With r²SCAN+U, we obtain for BaMnIrO6 (P312) (at 600 K) a κ$_L$,a of 3.1 W/m-K, a κ$_{lat}$ (b axis) of 3.1 W/m-K and a phonon thermal conductivity parallel to c of 1.7 W/m-K.
With r2SCAN meta-GGA, we obtain for La$_2$NSeF (No. 12) (for T = 600 K) a κ$_L$,a of 1.1 W/m-K, a κ$_{lat}$ (b axis) of 2.5 W/m-K and a phonon thermal conductivity parallel to c of 1.4 W/m-K.
With r²SCAN+rVV10, we obtain for ordered WSe$_{1.5}$S$_{0.5}$ (No. 187) (for T = 600 K) a κ$_{ph}$ of 25 W/m-K, a monoisotopic lattice thermal conductivity of 27 W/m-K, a phonon thermal conductivity for a grain size of 100 nm of 13 W/m-K, a thermal diffusivity of the lattice of 13 mm²/s, a volumetric specific heat at constant volume of 2.02 MJ/(m³ K) and a heat-capacity-weighted anharmonic linewidth-to-frequency ratio in percent of 0.45.
With r2SCAN meta-GGA, we obtain for CaGa2P2 (P63/mmc) (at 600 K) a κ$_L$,a of 5.0 W/m-K, a κ$_{lat}$ (b axis) of 5.0 W/m-K and a phonon thermal conductivity parallel to c of 3.9 W/m-K.
With r2SCAN meta-GGA, we obtain for ZnNdPO (No. 166) (for T = 300 K) a κ$_L$,a of 11 W/m-K, a κ$_{lat}$ (b axis) of 11 W/m-K and a phonon thermal conductivity parallel to c of 6.2 W/m-K.
Calculations on ZnYCsTe$_3$ (No. 63) (for T = 300 K) with r²SCAN+rVV10 yield a κ$_{ph}$ of 1.2 W/m-K, a monoisotopic lattice thermal conductivity of 1.3 W/m-K, a phonon thermal conductivity for a grain size of 100 nm of 1.0 W/m-K, a thermal diffusivity of the lattice of 1.1 mm²/s, a volumetric specific heat at constant volume of 1.14 MJ/(m³ K) and a heat-capacity-weighted anharmonic linewidth-to-frequency ratio in percent of 2.2.
With r2SCAN meta-GGA, we obtain for CuBS$_2$ (No. 4) (for T = 300 K) a κ$_{ph}$ of 2.1 W/m-K, a monoisotopic lattice thermal conductivity of 2.1 W/m-K, a phonon thermal conductivity for a grain size of 100 nm of 1.5 W/m-K, a thermal diffusivity of the lattice of 1.0 mm²/s, a volumetric specific heat at constant volume of 2.08 MJ/(m³ K) and a heat-capacity-weighted anharmonic linewidth-to-frequency ratio in percent of 3.2.
Calculations on BaYCuSe3 (Cmcm) (at 300 K) with r²SCAN+rVV10 yield a κ$_L$,a of 3.3 W/m-K, a κ$_{lat}$ (b axis) of 1.6 W/m-K and a phonon thermal conductivity parallel to c of 1.9 W/m-K.
With r2SCAN meta-GGA, we obtain for RhScF$_6$ (No. 148) (for T = 600 K) a κ$_L$,a of 3.6 W/m-K, a κ$_{lat}$ (b axis) of 3.6 W/m-K and a phonon thermal conductivity parallel to c of 5.2 W/m-K.
With r2SCAN meta-GGA, we obtain for tin disulfide (SnS$_2$) (No. 227) (for T = 300 K) a κ$_{ph}$ of 6.5 W/m-K, a monoisotopic lattice thermal conductivity of 6.6 W/m-K, a phonon thermal conductivity for a grain size of 100 nm of 3.3 W/m-K, a thermal diffusivity of the lattice of 4.1 mm²/s, a volumetric specific heat at constant volume of 1.59 MJ/(m³ K) and a heat-capacity-weighted anharmonic linewidth-to-frequency ratio in percent of 1.9. In experiments on SnS2 (P-3m1), the thermal conductivity is 3.45 W/(m K) (nanostructure, 16 nm, in the basal plane, 295 K, microfabricated thermoelectric measurement platform).
Calculations on CuLa$_3$O$_6$ (No. 10) (for T = 600 K) with r2SCAN meta-GGA yield a κ$_{ph}$ of 3.1 W/m-K, a monoisotopic lattice thermal conductivity of 3.1 W/m-K, a phonon thermal conductivity for a grain size of 100 nm of 2.5 W/m-K, a thermal diffusivity of the lattice of 1.2 mm²/s, a volumetric specific heat at constant volume of 2.65 MJ/(m³ K) and a heat-capacity-weighted anharmonic linewidth-to-frequency ratio in percent of 4.7.
Calculations on SnZnMgO$_4$ (No. 74) (for T = 600 K) with r2SCAN meta-GGA yield a κ$_{ph}$ of 8.9 W/m-K, a monoisotopic lattice thermal conductivity of 9.1 W/m-K, a phonon thermal conductivity for a grain size of 100 nm of 5.5 W/m-K, a thermal diffusivity of the lattice of 2.7 mm²/s, a volumetric specific heat at constant volume of 3.35 MJ/(m³ K) and a heat-capacity-weighted anharmonic linewidth-to-frequency ratio in percent of 2.8.
With r2SCAN meta-GGA, we obtain for MgBi$_2$O$_4$ (No. 12) (for T = 300 K) a κ$_{ph}$ of 3.9 W/m-K, a monoisotopic lattice thermal conductivity of 3.9 W/m-K, a phonon thermal conductivity for a grain size of 100 nm of 3.1 W/m-K, a thermal diffusivity of the lattice of 1.7 mm²/s, a volumetric specific heat at constant volume of 2.28 MJ/(m³ K) and a heat-capacity-weighted anharmonic linewidth-to-frequency ratio in percent of 4.5.
Calculations on CaSrSb (No. 139) (for T = 300 K) with r²SCAN+rVV10 yield a κ$_{ph}$ of 4.3 W/m-K, a monoisotopic lattice thermal conductivity of 4.4 W/m-K, a phonon thermal conductivity for a grain size of 100 nm of 3.2 W/m-K, a thermal diffusivity of the lattice of 3.7 mm²/s, a volumetric specific heat at constant volume of 1.18 MJ/(m³ K) and a heat-capacity-weighted anharmonic linewidth-to-frequency ratio in percent of 1.3.
With r2SCAN meta-GGA, we obtain for Ru$_2$ZnO$_6$ (No. 150) (for T = 600 K) a κ$_{ph}$ of 5.2 W/m-K, a monoisotopic lattice thermal conductivity of 5.3 W/m-K, a phonon thermal conductivity for a grain size of 100 nm of 3.8 W/m-K, a thermal diffusivity of the lattice of 1.4 mm²/s, a volumetric specific heat at constant volume of 3.76 MJ/(m³ K) and a heat-capacity-weighted anharmonic linewidth-to-frequency ratio in percent of 3.6.
With r2SCAN meta-GGA, we obtain for AlInCu$_2$Se$_2$S$_2$ (No. 1) (for T = 300 K) a κ$_L$,a of 5.0 W/m-K, a κ$_{lat}$ (b axis) of 4.9 W/m-K and a phonon thermal conductivity parallel to c of 5.2 W/m-K.
Calculations on Mg$_2$Ag$_2$TeO$_6$ (No. 12) (for T = 600 K) with r2SCAN meta-GGA yield a κ$_L$,a of 4.4 W/m-K, a κ$_{lat}$ (b axis) of 4.1 W/m-K and a phonon thermal conductivity parallel to c of 7.5 W/m-K.
With r2SCAN meta-GGA, we obtain for ZnCaGe$_2$N$_4$ (No. 82) (for T = 300 K) a κ$_{ph}$ of 13 W/m-K, a monoisotopic lattice thermal conductivity of 13 W/m-K, a phonon thermal conductivity for a grain size of 100 nm of 6.9 W/m-K, a thermal diffusivity of the lattice of 5.3 mm²/s, a volumetric specific heat at constant volume of 2.43 MJ/(m³ K) and a heat-capacity-weighted anharmonic linewidth-to-frequency ratio in percent of 1.5.
Calculations on TlSbO2 (C2/c) (at 300 K) with r²SCAN+rVV10 yield a κ$_{ph}$ of 2.2 W/m-K, a monoisotopic lattice thermal conductivity of 2.2 W/m-K, a phonon thermal conductivity for a grain size of 100 nm of 1.7 W/m-K, a thermal diffusivity of the lattice of 1.2 mm²/s, a volumetric specific heat at constant volume of 1.77 MJ/(m³ K) and a heat-capacity-weighted anharmonic linewidth-to-frequency ratio in percent of 3.4.
Calculations on CaYbInS4 (Pnma) (at 600 K) with r²SCAN+rVV10 yield a κ$_L$,a of 1.2 W/m-K, a κ$_{lat}$ (b axis) of 2.0 W/m-K and a phonon thermal conductivity parallel to c of 1.9 W/m-K.
With r2SCAN meta-GGA, we obtain for Mg$_2$Te$_3$O$_8$ (No. 15) (for T = 600 K) a κ$_L$,a of 2.0 W/m-K, a κ$_{lat}$ (b axis) of 1.5 W/m-K and a phonon thermal conductivity parallel to c of 2.1 W/m-K.
With r2SCAN meta-GGA, we obtain for Dy2O2(SO4) (C2/c) (at 300 K) a κ$_L$,a of 2.6 W/m-K, a κ$_{lat}$ (b axis) of 5.3 W/m-K and a phonon thermal conductivity parallel to c of 4.7 W/m-K.
Calculations on Ca$_3$BN$_3$ (No. 123) (for T = 600 K) with r2SCAN meta-GGA yield a κ$_{ph}$ of 4.7 W/m-K, a monoisotopic lattice thermal conductivity of 4.8 W/m-K, a phonon thermal conductivity for a grain size of 100 nm of 4.0 W/m-K, a thermal diffusivity of the lattice of 1.8 mm²/s, a volumetric specific heat at constant volume of 2.57 MJ/(m³ K) and a heat-capacity-weighted anharmonic linewidth-to-frequency ratio in percent of 4.2.
Calculations on GaZnAgSe$_3$ (No. 8) (for T = 300 K) with r²SCAN+rVV10 yield a κ$_{ph}$ of 1.9 W/m-K, a monoisotopic lattice thermal conductivity of 1.9 W/m-K, a phonon thermal conductivity for a grain size of 100 nm of 1.3 W/m-K, a thermal diffusivity of the lattice of 1.1 mm²/s, a volumetric specific heat at constant volume of 1.65 MJ/(m³ K) and a heat-capacity-weighted anharmonic linewidth-to-frequency ratio in percent of 3.4.
With r2SCAN meta-GGA, we obtain for Y$_4$O$_4$S$_3$ (No. 38) (for T = 600 K) a κ$_{ph}$ of 3.6 W/m-K, a monoisotopic lattice thermal conductivity of 3.6 W/m-K, a phonon thermal conductivity for a grain size of 100 nm of 2.9 W/m-K, a thermal diffusivity of the lattice of 1.5 mm²/s, a volumetric specific heat at constant volume of 2.34 MJ/(m³ K) and a heat-capacity-weighted anharmonic linewidth-to-frequency ratio in percent of 3.3.
With r²SCAN+U, we obtain for NiZnMg$_{14}$O$_{16}$ (No. 123) (for T = 300 K) a κ$_L$,a of 27 W/m-K, a κ$_{lat}$ (b axis) of 27 W/m-K and a phonon thermal conductivity parallel to c of 28 W/m-K.
With r²SCAN+U, we obtain for layered lithium cobalt oxide (No. 166) (for T = 300 K) a κ$_{ph}$ of 30 W/m-K, a monoisotopic lattice thermal conductivity of 31 W/m-K, a phonon thermal conductivity for a grain size of 100 nm of 22 W/m-K, a thermal diffusivity of the lattice of 8.3 mm²/s, a volumetric specific heat at constant volume of 3.64 MJ/(m³ K) and a heat-capacity-weighted anharmonic linewidth-to-frequency ratio in percent of 1.4. Measurements on it find a thermal conductivity of 4 W/(m K) (polycrystal, 280 K, steady-state).
Calculations on CrNdOS$_2$ (No. 12) (for T = 600 K) with r2SCAN meta-GGA yield a κ$_{ph}$ of 4.0 W/m-K, a monoisotopic lattice thermal conductivity of 4.1 W/m-K, a phonon thermal conductivity for a grain size of 100 nm of 3.0 W/m-K, a thermal diffusivity of the lattice of 1.7 mm²/s, a volumetric specific heat at constant volume of 2.36 MJ/(m³ K) and a heat-capacity-weighted anharmonic linewidth-to-frequency ratio in percent of 1.9.
Calculations on CoSnS (P21/c) (at 300 K) with r2SCAN meta-GGA yield a κ$_L$,a of 13 W/m-K, a κ$_{lat}$ (b axis) of 12 W/m-K and a phonon thermal conductivity parallel to c of 13 W/m-K.
Calculations on SnZnCu$_2$SeS$_3$ (No. 1) (for T = 300 K) with r2SCAN meta-GGA yield a κ$_{ph}$ of 7.9 W/m-K, a monoisotopic lattice thermal conductivity of 8.0 W/m-K, a phonon thermal conductivity for a grain size of 100 nm of 3.1 W/m-K, a thermal diffusivity of the lattice of 4.2 mm²/s, a volumetric specific heat at constant volume of 1.86 MJ/(m³ K) and a heat-capacity-weighted anharmonic linewidth-to-frequency ratio in percent of 2.4.
With r2SCAN meta-GGA, we obtain for Na3AlAs2 (Ibam) (at 300 K) a κ$_{ph}$ of 1.3 W/m-K, a monoisotopic lattice thermal conductivity of 1.3 W/m-K, a phonon thermal conductivity for a grain size of 100 nm of 1.1 W/m-K, a thermal diffusivity of the lattice of 0.81 mm²/s, a volumetric specific heat at constant volume of 1.62 MJ/(m³ K) and a heat-capacity-weighted anharmonic linewidth-to-frequency ratio in percent of 4.7.
With r²SCAN+rVV10, we obtain for beta-germanium disulfide (for T = 300 K) a κ$_{ph}$ of 1.3 W/m-K, a monoisotopic lattice thermal conductivity of 1.3 W/m-K, a phonon thermal conductivity for a grain size of 100 nm of 1.0 W/m-K, a thermal diffusivity of the lattice of 0.91 mm²/s, a volumetric specific heat at constant volume of 1.40 MJ/(m³ K) and a heat-capacity-weighted anharmonic linewidth-to-frequency ratio in percent of 1.3.